PET-OMat-S (machine-learned potential) run on tetragonal PbTiO3, -1.5% (001) biaxial strain (remark: doubtful: it relaxed to a cell whose proportions differ from the given one's by over 8%) finished: volume per atom = 14 A^3/atom; vs observed: unstrained PbTiO3 (P4mm): volume = 12.63 Å³/atom (diffraction)
PET-OMAD-S (machine-learned potential) run on ordered Zr0.5Ti0.5Si (Pmmm, No. 47) finished: volume per atom = 16 A^3/atom
GW (G₀W₀@PBE) run on La1 O3 Y1 (P3m1, No. 156), under an applied pressure of 5 GPa finished: calculated electronic band gap = 5.7 eV
GGA-PBE run on ordered Ta0.5Nb0.5N (Imm2, No. 44), +2.4% (001) biaxial strain finished: calculated electronic band gap = 0.0 eV
r²SCAN run on Al6 Ta1 Ti1 (Cmmm, No. 65), +3% (010) biaxial strain finished: longest Ti bond length in the first coordination shell = 2.886 Å, relative change in the (010) interplanar spacing = -1.266 %
DFT-LDA run on Ni1 O1 (R-3m, No. 166) finished: calculated electronic band gap = 0.4 eV; vs observed: band gap = 4.0 eV (powder, O K-edge x-ray emission and absorption)
GGA-PBEsol run on ordered Na0.5Li0.5Se (P6_3/mmc, No. 194) finished: crystallographic density Dx = 3.616 g cm⁻³, ⟨dNN⟩ = 2.679 Å, length of lattice vector a = 4.462 Å, c = 10.01 Å, mean Na-site bond distance (CN = 6) = 2.862 Å
GGA-PBE run on KLaSn2O6 (P4/mmm) finished: arithmetic mean of the Voigt and Reuss shear moduli = 83.62 GPa, Young's modulus E in the Hill approximation = 210.4 GPa, Voigt-Reuss-Hill Poisson ratio ν_VRH = 0.258, polycrystalline P-wave velocity = 6.475 km s⁻¹, S-wave velocity of the polycrystalline material = 3.696 km s⁻¹
WC run on ordered Ba0.5Ca0.5TiO3 (P4/mmm, No. 123), lattice parameters set to BaSrTi2O6 values finished: calculated electronic band gap = 1.7 eV
GGA-PBEsol run on O4 Sr3 V1 (Pm-3m, No. 221) finished: me* = 1.48 mₑ
PET-OMAD-S (machine-learned potential) run on Pt1 Si2 Ta1 (P4/mmm, No. 123) finished: arithmetic mean of the Voigt and Reuss shear moduli = 55.82 GPa, Young's modulus E in the Hill approximation = 153.5 GPa, Voigt-Reuss-Hill Poisson ratio ν_VRH = 0.375, polycrystalline P-wave velocity = 4.724 km s⁻¹, S-wave velocity of the polycrystalline material = 2.111 km s⁻¹, elastic Debye temperature θD = 291.9 K
PBE+D3(BJ) run on C1 Ge1 Se1 Sn1 (R3m, No. 160) finished: volume per atom = 22 A^3/atom
DFT-LDA run on Cd1 Pb1 S2 (Cm, No. 8) finished: formation energy = -0.5 eV atom⁻¹
GGA-PBE run on 2H-CuInO2, +1.6% (11-20) biaxial strain (remark: without LO-TO splitting) finished: highest phonon wavenumber at q = 0 (without LO–TO splitting) = 645 cm-1; vs observed: unstrained CuInO2 (3-layer polytype, R-3m): highest zone-centre phonon = 678 cm⁻¹ (powder, Raman)
DFT-LDA run on MoRu (P-6m2), +1.6% biaxial strain in the (0001) plane, other dimensions held finished: average DOS within approximately ±0.2 eV of the Fermi level = 0.957 states/eV per atom, mean Fermi speed = 4.841 10⁵ m/s, E(ε) − E(0) = 16.42 meV/atom, average in-plane stress (tensile positive) = 10.88 GPa
GGA-PBE run on Li2 Nb2 O7 Sr1 (I4/mmm, No. 139), -1% (001) biaxial strain finished: calculated electronic band gap = 1.5 eV